Computed values

Cr3Si-type V₃Ge; WC; electronic DOS in a window of about ±0.2 eV centered on the Fermi energy 1.470 states/eV per atom
Li₇SbO₆ [R3]; MACE-MPA-0 (machine-learned potential); volume 9.6 Å³ per atom [experiment: volume 9.05 Å³/atom (diffraction)]
Ni₃Ag₃Sn₂ [Pm]; MACE-MPA-0 (machine-learned potential); volume 16.3 Å³ per atom
CdCl2-type NiCl₂ [R-3m], (0001) plane strained biaxially by -3%; r²SCAN; net magnetization 0.67 μB/atom
CdTeMoO₆ [P-42₁m], (001) plane strained biaxially by +1.2%; PBE+D3(BJ); energy relative to the unstrained structure 1.860 meV/atom; avg. in-plane stress (+ = tension) 1.950 GPa
Ta₂NbW₂C₅ [R-3m], external pressure of 7.5 GPa; PBE; electronic DOS in a window of about ±0.2 eV centered on the Fermi energy 0.323 states/eV per atom
YGaAlN₃ [P3m1]; PET-OMat-S (machine-learned potential) (remark: doubtful: the cell is unstable against strain in DFT); C11 330.6 GPa; C12 134.3 GPa; C13 76.53 GPa; C33 402.2 GPa; C44 -25.79 GPa
NiPd3 [Pm-3m]; EAM (force field); lowest ω_opt(Γ) (< 0 if imaginary) 135.4 cm⁻¹
BiNiO₃ [R3c], (0001) plane strained biaxially by +1%; PET-OMAD-S (machine-learned potential); energy relative to the unstrained structure 1.979 meV/atom; avg. in-plane stress (+ = tension) 2.872 GPa
SrPbZr₂O₆ [Pmm2]; MACE-MPA-0 (machine-learned potential) (remark: without LO-TO splitting); ω_max(Γ) 719 cm⁻¹
Al₅Co₂MnPtAu [Pm]; TPSS; net magnetization 0.12 μB/atom
AuTlO₂ [R-3m]; PET-MAD-S 1.6 (machine-learned potential); volume 14.6 Å³ per atom
Al₂CS [R3m], under uniaxial strain of +1% in the [1-100] direction; PBE+D4; calculated band gap 0.89 eV
ordered HfSe₁.₂₅Te₀.₇₅ [Cm], Cm ordering, 54% unlike pairs; r²SCAN; electronic DOS in a window of about ±0.4 eV centered on the Fermi energy 0.130 states/eV per atom
Cs₂LaTa₂O₈ [P4/mmm]; PBE; E_form -2.56 eV/atom
CoCu [P6₃/mmc]; LAK; electronic DOS in a window of about ±0.2 eV centered on the Fermi energy 0.422 states/eV per atom; avg. Fermi velocity v_F 5.872 10⁵ m/s; spin polarization around the Fermi energy -36.44 %; largest on-site spin moment 1.996 μ_B
ZrCuInBi [P4/nmm]; MACE-MPA-0 (machine-learned potential); volume 21.6 Å³ per atom
Ga₄NP₃ [R3m]; PBE; C44 46.50 GPa
ordered LiTa₀.₅Nb₀.₅O₃ [R3], under uniaxial strain of +3% in the [0001] direction; PBE; directionally averaged hole effective mass (harmonic mean) 1.753 m_e; energy relative to the unstrained structure 5.712 meV/atom; σ (uniaxial, tension positive) 5.869 GPa
WCr₃O₁₂ [Pm], (001) plane strained biaxially by +3%; PBE0; calculated band gap 2.89 eV
ZnSiO3 [C2/m], at 6 GPa; PBE0@PBE; calculated band gap 5.31 eV
ordered Cd₀.₆Zn₀.₄S₀.₆Se₀.₄ [R3m], under uniaxial strain of -1.5% in the [1-100] direction; PBEsol; average electron effective mass 0.10 m_e
ordered SnS₁.₇₅Se₀.₂₅ [Cm], biaxially strained by +3% in the (100) plane, cell otherwise fixed; PBE+D3(BJ); calculated minimum direct band gap 1.005 eV
CuPt-ordered InAs₀.₅Sb₀.₅; PBE; lowest ω_opt(Γ) (< 0 if imaginary) 36.72 cm⁻¹